{"compound": "copper", "space_group": "Fm-3m, No. 225", "system": "(110) facet, 3.8 Å film", "method": "GGA-PBE", "remark": "doubtful", "average DOS within approximately ±0.2 eV of the Fermi level [states/eV per atom]": 0.345}
{"compound": "NbVSn2O8", "space_group": "Immm", "method": "GGA-PBEsol", "remark": "doubtful: the cell and its end members may not have kept one structure", "ΔH_mix relative to VSn3O8 (Immm) and Nb3VO8 (Immm) [meV/atom]": -11.62}
{"compound": "CdZn2SSe2", "space_group": "Cm", "system": "(010) surface, 6.1 Å film", "method": "HSE06@PBE", "computed VBM–CBM gap [eV]": 2.74}
{"compound": "ZrTiGe2Si2", "space_group": "F222, No. 22", "method": "PET-OMAD-S (machine-learned potential)", "G_H [GPa]": 85.15, "Hill Young's modulus E_H [GPa]": 206.5}
{"compound": "A-type yttrium(III) oxide", "system": "(11-20) facet, 5.5 Å film", "method": "HSE06@PBE", "computed VBM–CBM gap [eV]": 3.65, "experiment": "bulk Y2O3 (cubic, Ia-3): band gap 5.6 eV"}
{"compound": "HfSiC2", "space_group": "P3m1, No. 156", "system": "Al substituting for Si (site 1 of 2), 1 in 18", "method": "r²SCAN", "a [Å]": 3.314, "lattice parameter c [Å]": 11.05, "mean dopant–neighbour distance over the 4 closest atoms [Å]": 2.093, "volume change per atom [%]": 0.382}
{"compound": "TaMo2ReS4Te4", "space_group": "Pm, No. 6", "method": "GGA-PBEsol", "remark": "doubtful: it includes the strain energy of another functional's geometry", "formation energy per atom [eV per atom]": -0.58}
{"compound": "HfSSe", "space_group": "P3m1, No. 156", "system": "nanosheet, 2 layers", "method": "revPBE", "computed VBM–CBM gap [eV]": 0.77}
{"compound": "Zn5SSe4", "space_group": "Cm, No. 8", "system": "neutral Se vacancy (site 1 of 4), 30-atom cell, from the pure elements", "method": "GGA-PBE", "E_form [eV]": 3.37}
{"compound": "InGaO3", "space_group": "R3c", "method": "PBEsol+D3(BJ)", "volume per atom [Å3/atom]": 11.0, "experiment": "InGaO3 (P63/mmc): volume 11.42 Å³/atom (diffraction)"}
{"compound": "Hf4S3TeSe4", "system": "nanosheet", "method": "HSE", "ionization energy [eV]": 5.50}
{"compound": "hexagonal germanium oxide", "system": "(0001) facet, 7.6 Å film", "method": "PBE+D3(BJ)", "E_vac − E_CBM [eV]": 5.19}
{"compound": "FeVSi2", "space_group": "P21, No. 4", "system": "(100) facet, 9.1 Å film", "method": "GGA-PBEsol", "remark": "doubtful", "work function φ [eV]": 3.78}
{"compound": "LaPtIn", "space_group": "P-62m, No. 189", "method": "GGA-PBEsol", "volume per atom [Å3/atom]": 23.2}
{"compound": "CdZnSe2", "space_group": "P3m1, No. 156", "system": "(11-20) facet, 8.2 Å film", "method": "r²SCAN", "surface formation energy [J/m²]": 0.30}
{"compound": "TaVO5", "space_group": "P21/m, No. 11", "system": "(010) facet, 3.7 Å film", "method": "GGA-PBEsol", "E_vac − E_CBM [eV]": 5.00}